Simulation summary

Crystal  Space group  Case  experiment  Functional  Remark  Result
NbTaNaKO₆  Pmmm  -  -  rSCAN  -  calculated VBM–CBM gap 2.19 eV
Al₃Ga₂P₃As₂  Cm  -  -  SevenNet-0 (machine-learned potential)  -  volume per atom 21.8 Å³/atom
Ca3SnI8  P3m1  -  -  optB88-vdW  -  volume per atom 40.4 Å³/atom
wurtzite AlN  P63mc  -  -  DFT (PBE)  doubtful: it includes the strain energy of another functional's geometry  total energy per atom referenced to the zinc-blende (B3) structure -21.45 meV atom⁻¹
ZnMgO₂  R3m  -  -  LAK  -  volume per atom 12.1 Å³/atom
NiVP  F4̄3m  +3.6% shear strain between [001] and [110]  -  SevenNet-l3i5 (machine-learned potential)  -  strain energy per atom -0.600 meV atom⁻¹; shear stress σs -0.400 GPa
xanthoconite (silver orthothioarsenite)  -  -3% uniaxial strain along [001]  unstrained Ag3AsS3 (C2/c): volume = 21.45 Å³/atom (diffraction)  SevenNet-0 (machine-learned potential)  -  volume per atom 22.5 Å³/atom
Ta3CS2  Amm2  -  -  DFT (PBEsol)  -  density of states within about 0.4 eV of the Fermi energy 0.482 states/eV per atom
In₂SeS  -  2D sheet  -  DFT (PBEsol)  without LO-TO splitting  highest-frequency Γ mode without LO–TO splitting 274 cm^-1
CdCl2  -  sheet, +1% biaxial strain in its plane  -  r2SCAN meta-GGA  -  strain energy per atom 0.427 meV atom⁻¹; mean normal membrane stress (tension positive) 0.415 N/m
Cr₄Na₄PAs₃  Pmm2  +0.8% uniaxial strain along [001]  -  DFT (PBE)  doubtful: it includes the strain energy of another functional's geometry  strain energy per atom 0.044 meV atom⁻¹
Li2TaNbO6  R3  +0.8% uniaxial strain along [0001]  -  DFT (PBE)  -  calculated minimum vertical band gap 3.540 eV
PbSnSeTe  P4/mmm  +1.5% uniaxial strain along [100]  -  DFT (PBE)  -  volume per atom 31.7 Å³/atom
HfSiC2  P63mc  -  -  PET-OMat-S (machine-learned potential)  -  C44 27.36 GPa
PdK₂C₂  P3̄m1  -  -  DFT (PBEsol)  -  volume per atom 23.4 Å³/atom
Au  Fm-3m  -  C44 = 42 GPa (cubic, single crystal, 296.5 K)  DFT (PBE)  -  C44 26.24 GPa
zinc-blende GeC  F-43m  -2% biaxial strain in the (001) plane  -  r2SCAN meta-GGA  -  strain energy per atom 12.56 meV atom⁻¹; avg. in-plane stress (+ = tension) -8.277 GPa
WNbTe₄  P6̄m2  +3% uniaxial strain along [1-100], other dimensions held  -  DFT (PBE)  -  density of states within about 0.2 eV of the Fermi energy 0.549 states/eV per atom
SrLi2Si2  I4/mmm  -  -  PBE+D3(BJ)  doubtful: it includes the strain energy of another functional's geometry  formation energy from the elements -0.34 eV atom⁻¹
Ti₂ZrHfO₈  Cm  -  -  HSE06 hybrid DFT  doubtful: the cell may not be fully relaxed  calculated minimum vertical band gap 3.911 eV
Zn₃MgO₄  Pc  -  -  r2SCAN meta-GGA  -  volume per atom 11.9 Å³/atom
TaSbO₅  P2/m  -  -  DFT (PBE)  -  directional harmonic mean hole mass ⟨1/mh*⟩⁻¹ 1.668 m₀
SiC (carborundum)  P3m1  -  SiC (phase not stated): shear modulus = 190 GPa (ceramic), Young's modulus = 400 GPa (fibre), Knoop hardness = 2480 kgf/mm² (single crystal), longitudinal speed of sound = 12.021 km/s (ceramic, direct sintered, density 3.147 g/cm3, ultrasonic); SiC (α, P63mc): Poisson's ratio = 0.14  Tersoff (force field)  -  isotropic shear modulus μ (Hill approximation) 182.1 GPa; isotropic Young's modulus in the Voigt–Reuss–Hill (VRH) scheme 429.9 GPa; total energy with respect to the P63mc structure 0.00 meV atom⁻¹; Poisson's ratio νH in the Hill approximation 0.181; calculated Vickers hardness (empirical relation) 27.49 GPa; polycrystalline P-wave velocity 12.05 km/s
AgSbS₂ (silver antimony disulfide)  R3̄  -  AgSbS2 (C2/c): volume = 23.17 Å³/atom (diffraction)  DFT (PBEsol)  -  volume per atom 21.7 Å³/atom
NbSe₂ (niobium(IV) selenide)  -  2D sheet  -  PET-OMat-S (machine-learned potential)  -  average two-dimensional elastic modulus E2D 51.91 N/m
InTe  -  sheet  -  PET-OMat-S (machine-learned potential)  without LO-TO splitting  highest-frequency Γ mode without LO–TO splitting 193 cm^-1
GaSe (gallium monoselenide)  -  2D sheet  -  DFT (PBE)  without LO-TO splitting  highest-frequency Γ mode without LO–TO splitting 294 cm^-1
Pb₂STe  P4/mmm  -  -  r2SCAN meta-GGA  -  volume per atom 31.1 Å³/atom
Ga₄Se₃S  P3m1  -  -  DFT-LDA  -  directional harmonic mean hole mass ⟨1/mh*⟩⁻¹ 0.265 m₀
NiTi₂ZrSi₄  Pm  +3% shear strain between [100] and [010]  -  DFT (PBE)  -  calculated VBM–CBM gap 0.00 eV
ScSbSe2Te  -  sheet, +1% biaxial strain in its plane  -  PET-OMat-S+D3(BJ) (machine-learned potential)  -  frequency of the lowest Γ-point optical mode (negative values denote imaginary frequencies) 50.81 cm^-1
NiO (nickelous oxide)  R3̄m  -  shear modulus = 89.5 GPa (trigonal, single crystal, 300 K, Hill average from single-crystal constants, ultrasonic pulse), Young's modulus = 231.9 GPa (single crystal, 298 K, Voigt-Reuss-Hill average of measured pseudocubic elastic constants)  DFT-LDA  -  isotropic shear modulus μ (Hill approximation) 75.63 GPa; isotropic Young's modulus in the Voigt–Reuss–Hill (VRH) scheme 206.3 GPa; C11 353.5 GPa; C12 194.7 GPa; C13 218.3 GPa; C33 309.3 GPa